crystal, symmetry, method, result, measured
stannite Cu₂ZnSnS₄, -, hybrid DFT (HSE06), calculated VBM–CBM gap 1.2 eV, -
CaAg₂, "C2/m, #12", SevenNet-l3i5 (machine-learned potential), mean atomic volume 24 Å^3/atom, CaAg2 (Imma): volume 23.05 Å³/atom (diffraction)